crystal, symmetry, experiment, method, result
Fe(IO3)3, R-3, "Fe(IO3)3 (P63): ordered moment = 4.08 μB (for Fe, 1.6 K, neutron powder diffraction)", r2SCAN+rVV10, "maximum local magnetic moment 3.93 μ_B; saturation magnetic polarisation J_s 0.00 T; lowest energy among non-FM spin configurations, referenced to FM -10.1 meV per magnetic atom"
CeZr2GeO8, I-42m, -, HSE06, calculated bandgap 3.5 eV